InGaPSb (No. 17) | r2SCAN | V/N 27 Å^3/atom
TaNbN2 (No. 164) | r2SCAN | V/N 11 Å^3/atom
β-NiMn | r2SCAN | V/N 12 Å^3/atom; vs expt.: volume 13.23 Å³/atom (diffraction)
Ir5CoAl4 (No. 123), under 10 GPa | PBEsol | V/N 13 Å^3/atom
MnSnSe4 (No. 10), parallel magnetic moments | r2SCAN+rVV10 | V/N 24 Å^3/atom
Li2HgSiS2Se2 (No. 42) | r2SCAN | V/N 22 Å^3/atom
TlSnSbBr6 (No. 149), -1.2% (0001) biaxial strain | PBEsol | V/N 37 Å^3/atom
Pb5SnS5Te (No. 156) | r2SCAN | V/N 29 Å^3/atom
Hg2SSe (P3m1) | r2SCAN | V/N 28 Å^3/atom
HfZr2VN4 (C2), spins ferromagnetic | r2SCAN | V/N 11 Å^3/atom
PbCuSbTe3 (P21/m) | r2SCAN | V/N 31 Å^3/atom
Nb4WMo3 (No. 123) | PBEsol | V/N 16 Å^3/atom
Ru2Ir9Co (No. 123), +1% (100) biaxial strain | SevenNet-l3i5 (machine-learned potential) | V/N 14 Å^3/atom
Li2CdGeSe2Te2 (No. 42) | r2SCAN | V/N 28 Å^3/atom
Ga3Al5PAs7 (No. 6), -0.8% [001] uniaxial strain | GFN1-xTB (tight binding) | V/N 22 Å^3/atom
LaCdPO (No. 166) | SevenNet-0 (machine-learned potential) | V/N 21 Å^3/atom
simple cubic Sn | PBEsol+D3(BJ) | V/N 27 Å^3/atom; vs expt.: Sn (I41/amd): volume 27.05 Å³/atom (diffraction)
Nb6CoRh (No. 200) | r2SCAN | V/N 17 Å^3/atom
PdNb2Se6 (C2/m) | r2SCAN+D3(BJ) | V/N 22 Å^3/atom
VRu7 (Fm-3m) | r2SCAN | V/N 14 Å^3/atom
Tl2FeFCl3 (No. 71) | PBEsol (remark: not the ground state) | V/N 23 Å^3/atom
Y2AsBi (No. 123) | SevenNet-0 (machine-learned potential) | V/N 29 Å^3/atom
IrO2 (P42/mnm) | r2SCAN | V/N 11 Å^3/atom; vs expt.: volume 10.68 Å³/atom (diffraction)
Zr2Ti3Ge4 (P21/c), at 2 GPa | PET-MAD-S 1.6 (machine-learned potential) | V/N 17 Å^3/atom